{"formula": "FePtNi", "sg": "#107", "xc": "EAM (force field)", "remark": "without LO-TO splitting", "top optical phonon [cm-1]": 277}
{"formula": "CdHg₅S₃Te₃", "sg": "#156", "xc": "PET-OMAD-S (machine-learned potential)", "remark": "without LO-TO splitting", "top optical phonon [cm-1]": 263}
{"formula": "Zr₂S₃Se", "sg": "#156", "xc": "GFN1-xTB (tight binding)", "remark": "doubtful: it relaxed to a cell whose proportions differ from the given one's by over 8%; without LO-TO splitting", "top optical phonon [cm-1]": 330}
{"formula": "CrB-type calcium monosilicide", "sg": "#63", "measured": "CaSi (Cmcm): highest zone-centre phonon 355.9 cm⁻¹ (film, micro-Raman at room temperature)", "xc": "PET-OMat-S (machine-learned potential)", "remark": "without LO-TO splitting", "top optical phonon [cm-1]": 377}
{"formula": "InGaSeTe", "sg": "#160", "case": "(0001)-plane biaxial strain: +1.5%", "xc": "DFT (LDA)", "remark": "without LO-TO splitting", "top optical phonon [cm-1]": 253}
{"formula": "rutile GeO2", "sg": "P42/mnm", "case": "at 6 GPa", "measured": "GeO2 (rutile, P42/mnm) at ambient pressure: highest zone-centre phonon 870 cm⁻¹ (B2g Raman)", "xc": "TPSS", "remark": "without LO-TO splitting", "top optical phonon [cm-1]": 854}
{"formula": "C15 LaNi2", "sg": "Fd-3m", "case": "+1.5% biaxial strain in the (111) plane", "xc": "DFT-PBE", "remark": "without LO-TO splitting", "top optical phonon [cm-1]": 205}
{"formula": "Fe₂CoNi₃B₆", "sg": "#38", "xc": "SevenNet-l3i5 (machine-learned potential)", "remark": "without LO-TO splitting", "top optical phonon [cm-1]": 673}
{"formula": "SnOS", "sg": "#129", "xc": "WC", "remark": "without LO-TO splitting", "top optical phonon [cm-1]": 586}
{"formula": "SrCd₂As₂", "sg": "#164", "case": "(0001)-plane biaxial strain: +1.2%", "xc": "DFT-PBEsol", "remark": "without LO-TO splitting", "top optical phonon [cm-1]": 162}
{"formula": "TiPtSi", "sg": "#62", "case": "(001)-plane biaxial strain: -0.8%", "xc": "DFT-PBE", "remark": "without LO-TO splitting", "top optical phonon [cm-1]": 437}
{"formula": "Zn₂STe", "sg": "#160", "xc": "Stillinger-Weber (force field)", "remark": "without LO-TO splitting", "top optical phonon [cm-1]": 419}
{"formula": "In₂GaAlO₆", "sg": "#187", "case": "8 GPa", "xc": "DFT (LDA)", "remark": "without LO-TO splitting", "top optical phonon [cm-1]": 781}
{"formula": "Ge₇Si", "sg": "#156", "case": "-2.25% strain along the [112̄0] axis, no transverse cell relaxation", "xc": "DFT-r2SCAN", "remark": "without LO-TO splitting", "top optical phonon [cm-1]": 409}
{"formula": "Ba₃SnTi₂O₉", "sg": "#35", "xc": "SevenNet-0+D3(BJ) (machine-learned potential)", "remark": "without LO-TO splitting", "top optical phonon [cm-1]": 712}
{"formula": "Ga₃InN₄", "sg": "#139", "case": "same cell size and shape as Sc₃InN₄", "xc": "MACE-MPA-0 (machine-learned potential)", "remark": "without LO-TO splitting", "top optical phonon [cm-1]": 473}